{"formula": "MgO", "case": "at a pressure of 9 GPa", "xc": "PBE+D3", "average volume per atom [Å3/atom]": 8.9, "observed": "MgO (Fm-3m) at ambient pressure: volume 9.35 Å³/atom (300 K, diffraction)"}
{"formula": "Nb2CN", "sg": "Imma", "xc": "PET-OMAD-S (machine-learned potential)", "average volume per atom [Å3/atom]": 10.8}
{"formula": "Ni2InSb", "sg": "P21", "case": "at a pressure of 8 GPa", "xc": "PBE", "average volume per atom [Å3/atom]": 15.7}
{"formula": "SnGe", "sg": "P63mc", "xc": "PBEsol", "average volume per atom [Å3/atom]": 29.1}
{"formula": "Zr3GeO8", "sg": "Immm", "case": "+1% uniaxial strain along [010]", "xc": "PET-MAD-S 1.6 (machine-learned potential)", "average volume per atom [Å3/atom]": 12.0, "observed": "unstrained Zr3GeO8 (I-42m): volume 10.91 Å³/atom (diffraction)"}
{"formula": "orthorhombic NiGe", "sg": "Pnma", "case": "-3.6% biaxial strain in the (001) plane", "xc": "PBE", "average volume per atom [Å3/atom]": 13.6, "observed": "unstrained NiGe (Pnma): volume 13.40 Å³/atom (diffraction)"}
{"formula": "In2AlPAs2", "sg": "Cm", "xc": "PET-OMat-S (machine-learned potential)", "average volume per atom [Å3/atom]": 26.3}
{"formula": "Al", "xc": "LDA", "average volume per atom [Å3/atom]": 15.8, "observed": "volume 16.41 Å³/atom (diffraction)"}
{"formula": "rhombohedral LaGaO3", "sg": "R-3c", "xc": "PET-OMat-S (machine-learned potential)", "average volume per atom [Å3/atom]": 12.2, "observed": "volume 11.91 Å³/atom (diffraction)"}
{"formula": "Sr2ZrTiO6", "sg": "I4/m", "case": "uniaxial strain ∥ [001]: -1%", "xc": "PBEsol", "average volume per atom [Å3/atom]": 12.7}
{"formula": "Ga3AlSb3As", "sg": "Amm2", "xc": "PBE", "average volume per atom [Å3/atom]": 28.4}
{"formula": "Mg4S2SeTe", "sg": "P3m1", "xc": "SevenNet-0+D3(BJ) (machine-learned potential)", "average volume per atom [Å3/atom]": 25.6}